{"compound": "PdSeS", "space_group": "P213", "method": "PBEsol", "remark": "doubtful: the average over energy may be far from the value at the Fermi level itself, and can even change the other way", "density of states N(E) averaged over approximately E_F ± 0.4 eV [states/eV per atom]": 0.553}
{"compound": "O3 Sc2", "space_group": "R-3c, rhombohedral", "system": "(0001) face, 7.1 Å film", "method": "LDA", "computed energy gap [eV]": 4.7, "experimental value": "bulk O3 Sc2 (cubic, Ia-3): band gap = 6.0 eV"}
{"compound": "Cu1 O2 Ti1", "space_group": "R-3m, rhombohedral", "system": "(11-20) face, 7.3 Å film", "method": "PBEsol", "mean nearest-neighbour distance [Å]": 1.881, "distance between the top and bottom atomic planes of the slab [Å]": 5.735, "minimum atomic pair distance r_min [Å]": 1.817}
{"compound": "Hf1 N5 Nb1 Ti1 Zr2", "space_group": "Imm2, orthorhombic", "method": "PBEsol", "average volume per atom [Å^3/atom]": 11}
{"compound": "Cu1 In2", "space_group": "C2/m, monoclinic", "method": "PBE", "E_f [eV atom⁻¹]": 0.1}
{"compound": "Sn2NBr", "space_group": "Pmn21", "method": "PBE+D3(BJ)", "computed smallest valence-to-conduction band gap at the same k-point [eV]": 0.425}
{"compound": "orthorhombic GeS", "space_group": "Pnma", "system": "sheet, 3 layers", "method": "LDA", "direction-averaged hole mass m_h (harmonic mean) [mₑ]": 1.919}
{"compound": "ordered RuGe0.5Si0.5", "space_group": "P2_1, monoclinic", "system": "(001) face, 4.8 Å film", "method": "rSCAN", "remark": "doubtful: it includes the strain energy of another functional's geometry", "surface formation energy [J m-2]": 2.2}
{"compound": "Ge2 Hf3", "space_group": "P4/mbm, tetragonal", "system": "Nb atom occupying a Hf lattice site (NbHf) (4-fold site), 1 in 18", "method": "PBE", "density of states N(E) averaged over approximately E_F ± 0.4 eV [states/eV per atom]": 0.607}
{"compound": "Ir1 Pt1 Si2", "space_group": "Pmc2_1, orthorhombic", "system": "(010) face, 18.1 Å film", "method": "PET-OMat-S (machine-learned potential)", "surface formation energy [J m-2]": 2.0}
{"compound": "ordered InP0.5Sb0.5", "space_group": "P3m1, trigonal", "system": "(11-20) face, 4.4 Å film", "method": "PBEsol", "E_vac − E_CBM [eV]": 3.7}
{"compound": "HfWO4", "space_group": "Cmmm", "system": "(010) surface, 13.9 Å film", "method": "PBE", "work function Φ [eV]": 3.5}
{"compound": "Mn1 S2", "space_group": "P-1, triclinic", "method": "PBE+D3(BJ)", "average volume per atom [Å^3/atom]": 16, "experimental value": "Mn1 S2 (Pa-3): volume = 18.76 Å³/atom (diffraction)"}
{"compound": "Al1 Sb1", "space_group": "P3m1, trigonal", "system": "Ge atom occupying an Al lattice site (GeAl), 1 in 18", "method": "LDA", "remark": "doubtful", "total spin moment per cell [μ_B]": 0.000, "maximum spin magnetic moment on a single atom [μ_B]": 0.000}
{"compound": "Ga1 In2 N3", "space_group": "P3m1, trigonal", "system": "neutral N-site vacancy (VN) (site 5 of 6), 36-atom cell, from the pure elements", "method": "PBE+D3(BJ)", "remark": "doubtful: it includes the strain energy of another functional's geometry", "formation enthalpy [eV]": 1.3}
{"compound": "Mo1 S4 Ti1", "space_group": "P-6m2, hexagonal", "system": "Sc atom occupying a Ti lattice site (ScTi), 1 in 4", "method": "LDA", "density of states N(E) averaged over approximately E_F ± 0.4 eV [states/eV per atom]": 0.190}
{"compound": "rocksalt AlN", "system": "Si atom occupying an Al lattice site (SiAl), 1 in 16", "method": "optB86b-vdW", "remark": "doubtful: the moment doesn't fit the electron count, so bands are partly filled on this k-mesh", "total spin moment per cell [μ_B]": 0.573, "maximum spin magnetic moment on a single atom [μ_B]": 0.188}
{"compound": "Zr2CSn MAX phase", "space_group": "P6_3/mmc, hexagonal", "system": "N atom occupying a C lattice site (NC), 1 in 8", "method": "LDA", "remark": "doubtful: it includes the strain energy of another functional's geometry", "ΔE_sub [eV]": -2.4}
{"compound": "Al1 As5 Ga1 In3", "space_group": "Cm, monoclinic", "system": "(010) face, 8.4 Å film", "method": "PBE", "computed energy gap [eV]": 1.0}
{"compound": "Ge1 N4 Si2", "space_group": "P2_1/m, monoclinic", "system": "(010) face, 4.4 Å film", "method": "WC", "remark": "doubtful: it includes the strain energy of another functional's geometry", "surface formation energy [J m-2]": 2.7}
{"compound": "ReRu3", "space_group": "P63/mmc", "system": "(0001) surface, 6.4 Å film", "method": "PBEsol", "density of states N(E) averaged over approximately E_F ± 0.2 eV [states/eV per atom]": 0.769}
{"compound": "C2 Na1 O6 Y1", "space_group": "C2, monoclinic", "system": "B atom occupying a C lattice site (BC), 1 in 6", "method": "PBE", "total spin moment per cell [μ_B]": 1, "maximum spin magnetic moment on a single atom [μ_B]": 0.364}
{"compound": "Mg2Zn2Si4P3N5", "space_group": "P1", "method": "PBE", "average volume per atom [Å^3/atom]": 14}
{"compound": "WGeSi", "space_group": "I4mm", "system": "Sb substituting for Ge, 1 in 9", "method": "vdW-DF-C09", "density of states N(E) averaged over approximately E_F ± 0.4 eV [states/eV per atom]": 0.203}